Crystal	Space group	Case	Functional	Calculated E_gap [eV]	lab value
tetragonal La2O2Te	I4/mmm	+1.5% biaxial strain in the (001) plane	HSE06@PBE	3.02	-
trigonal CuInPd2	P3m1	-	DFT-LDA	0.00	-
orthorhombic CLi	Immm	at 4 GPa	GGA-PBEsol	3.00	-
LaOCl	P4/nmm	-	GW (G0W0@PBEsol)	6.54	-
hexagonal Ga2V	P6/mmm	-	PW91	0.00	-
tetragonal SnSrTe2	P4/mmm	-	r²SCAN	0.63	-
tetragonal Hf3N4V	P4/mmm	-	GGA-PBEsol	0.00	-
wurtzite AlN	P63mc	+1.5% uniaxial strain along [11-20]	HSE06@PBE	5.41	unstrained AlN (P63mc): band gap = 5.9 eV
wurtzite BP	P6_3mc	+3% uniaxial strain along [0001]	WC	0.88	unstrained BP (F-43m): band gap = 2.1 eV (indirect)
half-Heusler TiCoSb	F-43m	-	GW (G0W0@PBE)	1.44	-
ScIn2AlN4	Cmmm	-	rSCAN	1.56	-
KMgSb	P4/nmm	-	DFT-LDA	1.28	-
cubic CaF2	Fm-3m	-	r²SCAN	7.98	band gap = 12.0 eV (298 K)
rock-salt CaO	Fm-3m	at 4 GPa	PBE0@PBE	6.35	CaO (Fm-3m) at ambient pressure: band gap = 7.0 eV
cubic LiNaO	F-43m	-	DFT-LDA	3.28	-
monoclinic ordered Zn0.25Cd0.75Se	Cm	-	GGA-PBEsol	0.59	-